DFT results

## In5AlAs6 [P3m1, trigonal], neutral As-on-In antisite (As_In) (site 5 of 5), 36-atom cell
r2SCAN results
mean outward displacement of first-shell atoms from the defect site: -0.004 angstrom
maximum atomic displacement in the host lattice: 0.058 angstrom

## MgSc2MoO6 [R3, rhombohedral], neutral Sc-on-Mo antisite (Sc_Mo), 40-atom cell
r2SCAN results
mean outward displacement of first-shell atoms from the defect site: 0.063 angstrom
maximum atomic displacement in the host lattice: 0.096 angstrom

## In9Sn2Bi [P4/mmm, tetragonal], neutral Bi-on-Sn antisite (Bi_Sn), 24-atom cell, from the pure elements
r2SCAN results
remark: doubtful: the cells may differ in a second way, such as a distortion that only some of them made, so their differences needn't come from the stated change
formation energy: -0.09 eV

## MgIn2Ga9 [P4/mmm, tetragonal], neutral In-on-Ga antisite (In_Ga) (site 1 of 4), 24-atom cell
r2SCAN results
remark: doubtful: it relaxed to a cell whose proportions differ from the given one's by over 8%
DOS near EF (about ±0.4 eV): 0.388 states/eV per atom

## As2Se3 [C2/m, monoclinic], Nb on the As site (Nb_As) (3-fold site), 1 in 12
PBEsol+SOC results
remark: doubtful
total spin magnetic moment of the cell: 0.496 Bohr magnetons
largest on-site spin moment: 0.368 Bohr magnetons
maximum absolute site-resolved orbital moment m_orb: 0.023 Bohr magnetons

## L12 FePd3, (311)-oriented surface, 3.5 Å film
HSE06 results
remark: doubtful: it includes the strain energy of another functional's geometry
γ_surf: 1.63 J m⁻²

## anti-B-sesquioxide-type Mg3N2, (100)-oriented surface, 15.3 Å film
PBEsol results
electron affinity: 3.52 eV

## La2Zn3Al6 [P-62m], (10-10) surface, 20.1 Å film
HSE06 results
workfunction: 3.70 eV

## BiSbSSe2 [P2/m]
rVV10 results
Voigt–Reuss–Hill shear modulus: 22.47 GPa
isotropic Young's modulus in the Voigt–Reuss–Hill (VRH) scheme: 56.58 GPa
maximum phonon frequency at Γ (simulation cell): 211.1 cm^-1
mixing enthalpy with respect to R-3m Bi2SSe2 and R-3m Sb2SSe2: 0.943 meV per atom
Poisson's ratio (Voigt–Reuss–Hill average): 0.259

## RbTaP2O8 [C2/m], neutral O vacancy (site 1 of 3), 36-atom cell
DD-r2SCANH results
calculated largest gap near EF: 5.894 eV
calculated E_LUMO − E_HOMO: 5.894 eV

## Ba2Cu2Cd2S5 [C2/m, monoclinic], (100)-oriented surface, 13.2 Å film
HISS+SOC results
calculated energy band gap: 2.66 eV
observed: bulk Ba2Cu2Cd2S5 (C2/m): band gap = 2.21 eV (UV-vis diffuse reflectance)

## Sc4AgCu [P4/mmm, tetragonal]
PET-OMat-S (machine-learned potential) results
Voigt–Reuss–Hill shear modulus: 28.68 GPa
isotropic Young's modulus in the Voigt–Reuss–Hill (VRH) scheme: 75.11 GPa
c11: 95.10 GPa
c12: 42.80 GPa
c13: 57.47 GPa
c33: 86.38 GPa